Simulation summary

formula & space group & method & V/N [Å^3/atom] & lab value \\
\hline
Ag2GeSSe2 & Cmc2_1 & r²SCAN & 24.4 & - \\
Hf3Zr5In2Bi2 & Imm2 & SevenNet-0 (machine-learned potential) & 23.1 & - \\
Hf8Sn & I4/mmm & PET-OMat-S (machine-learned potential) & 22.3 & - \\
CaPdZnGa & R3m & r²SCAN & 20.7 & - \\
luberoite (Pt5Se4) & - & GGA-PBEsol & 18.4 & volume = 18.35 Å³/atom (diffraction) \\
Be2Sn2P2BiSb & P1 & HSE & 23.9 & - \\
AgIn3 & P-6m2 & PET-MAD-S 1.6 (machine-learned potential) & 23.5 & - \\
H2MnOCl2 & Pnma & GGA-PBEsol & 15.4 & volume = 16.01 Å³/atom (298 K, diffraction) \\
ordered In0.5Al0.5P0.75As0.25 & P3m1 & GGA-PBEsol & 23.4 & - \\
BaBePH & P3m1 & PET-MAD-S 1.6 (machine-learned potential) & 17.3 & - \\
GdAgSi & P-62m & MACE-MPA-0 (machine-learned potential) & 20.7 & - \\
TaAu4 & I4/mmm & r²SCAN & 17.5 & - \\
δ-Pd2Al3 & P-3m1 & PET-OMat-S (machine-learned potential) & 16.3 & - \\
ordered Ba0.5Sr0.5Ta0.5Nb0.5O3 & F-43m & r²SCAN & 13.5 & - \\
Be2H3BO5 & P1 & MACE-MPA-0+D3(BJ) (machine-learned potential) & 8.2 & - \\
Sc4CSn2 & I4/mmm & r²SCAN & 21.2 & - \\